Simulation summary

PBEsol predicts that VRu7 [P-6m2] has a computed bandgap energy of 0.00 eV. PBEsol gives Sr4Sc2C [I41/amd] (at 4.5 GPa) a V/N of 29.3 Å³/atom. MACE-MPA-0 (machine-learned potential) predicts that Ni2Fe3 [P4/mmm] has a V/N of 11.5 Å³/atom. PBEsol gives Ga5InP2As4 [Pm] a V/N of 22.6 Å³/atom. r²SCAN gives VSe [P63/mmc] (+2.4% biaxial strain in the (10-10) plane, other dimensions held) (remark: not the ground state) a magnetization M of 1.50 Bohr magnetons per atom. PBEsol predicts that MgAg7 [Fmmm] has an elastic Debye temperature θ_D of 243.5 K. r²SCAN gives Sc3BP4 [R3m] (at the lattice parameters of Al3BP4) an avg. NN distance r_NN of 2.204 angstrom and a mean Sc-site bond distance (CN = 4) of 2.354 angstrom. HSE06+D3 predicts that C18H10Cl2O2S2 [P-1] (-0.75% [100] uniaxial strain) has a computed bandgap energy of 2.05 eV. As measured, unstrained C18H10Cl2O2S2 (P-1) has an optical gap of 2.08 eV (295 K, optical spectroscopy). MS0 gives AlYCO [R-3m] an electron band mass of 0.41 m_0. r²SCAN gives Os2Sb2TeS [P-1] a V/N of 20.7 Å³/atom. PBEsol gives CrRuP2 [Pmc21] a formation energy of -0.63 eV/atom. r²SCAN gives CdNi4Hf [F-43m] a formation energy of -0.33 eV/atom.